DFT results

Task: estimate the r2SCAN+U result for LiMnCr₂F₈ in Cmm2.
Answer: calculated min. direct gap 1.37 eV

Q: What does HSE06 give for FrHCl₆ in C2/m?
A: The calculated min. direct gap is 3.85 eV, the calculated band gap including spin-orbit coupling is 3.79 eV and the calculated direct band gap with SOC is 3.83 eV.

Q: What does HSE06 give for Ag2CdGeS4 in I-42m?
A: The calculated min. direct gap is 1.64 eV and the calculated band gap including spin-orbit coupling is 1.61 eV.
In experiments on Ag2CdGeS4 (orthorhombic, Pna2_1, Pna21), the band gap is 2.32 eV.

Task: estimate the HSE06 result for C5H6N2O2 in Ibam.
Answer: calculated min. direct gap 4.48 eV and calculated band gap including spin-orbit coupling 4.46 eV

Task: estimate the HSE06 result for Cs₃KNa₂As₂ in P3m1.
Answer: calculated min. direct gap 0.91 eV and calculated band gap including spin-orbit coupling 0.84 eV

Q: What does HSE06 give for C30H26F8S2 in P-1?
A: The calculated min. direct gap is 3.16 eV and the calculated band gap including spin-orbit coupling is 2.81 eV.

Task: estimate the HSE06 result for AgAuTe₂S₂ in P2/c.
Answer: calculated min. direct gap 0.38 eV, calculated band gap including spin-orbit coupling 0.21 eV and calculated direct band gap with SOC 0.48 eV

Q: What does HSE06 give for LiUNbO₆ in P2₁/c?
A: The calculated min. direct gap is 3.87 eV, the calculated band gap including spin-orbit coupling is 3.52 eV and the calculated direct band gap with SOC is 3.52 eV.

Task: estimate the r²SCAN result for Ag₂CuP₄O₁₂ in C2/c.
Answer: calculated min. direct gap 1.14 eV

Q: What does HSE06 give for Na2ScSbSe4 in P2/m?
A: The calculated min. direct gap is 1.86 eV, the calculated band gap including spin-orbit coupling is 1.72 eV and the calculated direct band gap with SOC is 1.78 eV.

Task: estimate the HSE06 result for Cs2AgLuCl6 in Fm-3m.
Answer: calculated min. direct gap 5.79 eV and calculated band gap including spin-orbit coupling 5.19 eV

Task: estimate the HSE06 result for K₅Hf₂F₁₃ in C2/m.
Answer: calculated min. direct gap 8.79 eV, calculated band gap including spin-orbit coupling 8.77 eV and calculated direct band gap with SOC 8.79 eV

Task: estimate the HSE06 result for Cs₃Pb₂CdBr₉ in P3̄m1.
Answer: calculated min. direct gap 3.13 eV, calculated band gap including spin-orbit coupling 2.40 eV and calculated direct band gap with SOC 2.69 eV

Task: estimate the HSE06 result for Rb₃K₂TeO₆ in C2/m.
Answer: calculated min. direct gap 0.66 eV

Task: estimate the HSE06 result for C₁₄H₁₃ClN₂PdS in P1̄.
Answer: calculated min. direct gap 2.31 eV and calculated band gap including spin-orbit coupling 2.31 eV

Task: estimate the r²SCAN result for V₂O₅ in P1̄.
Answer: calculated min. direct gap 2.41 eV
Experiment gives V2O5 (Pmmn) a smallest direct gap of 2.3 eV (powder, diffuse reflectance).

Task: estimate the HSE06 result for Rb₂Rh(NO₃)₅·H₂O in P1̄.
Answer: calculated min. direct gap 4.64 eV and calculated band gap including spin-orbit coupling 4.63 eV

Q: What does HSE06 give for Rb5NpO6 in C2/m?
A: The calculated min. direct gap is 3.29 eV, the calculated band gap including spin-orbit coupling is 2.92 eV and the calculated direct band gap with SOC is 2.94 eV.

Task: estimate the HSE06 result for NpCl6 in R-3.
Answer: calculated min. direct gap 2.71 eV

Task: estimate the HSE06 result for K₂SnP₂ in Ibam.
Answer: calculated min. direct gap 2.30 eV, calculated band gap including spin-orbit coupling 2.16 eV and calculated direct band gap with SOC 2.30 eV

Q: What does HSE06 give for ferroelectric Pb₅Al₃F₁₉?
A: The calculated min. direct gap is 6.68 eV, the calculated band gap including spin-orbit coupling is 6.03 eV and the calculated direct band gap with SOC is 6.08 eV.

Q: What does HSE06 give for Nb₂RhIrSn₂ in Pm?
A: The calculated min. direct gap is 1.27 eV, the calculated band gap including spin-orbit coupling is 1.22 eV and the calculated direct band gap with SOC is 1.25 eV.

Task: estimate the HSE06 result for Ba₂ScAlSe₅ in Cmc2₁.
Answer: calculated min. direct gap 2.57 eV, calculated band gap including spin-orbit coupling 2.26 eV and calculated direct band gap with SOC 2.44 eV

Q: What does HSE06 give for Li₅Fe₅Si₇O₂₄ in P1?
A: The calculated min. direct gap is 4.18 eV.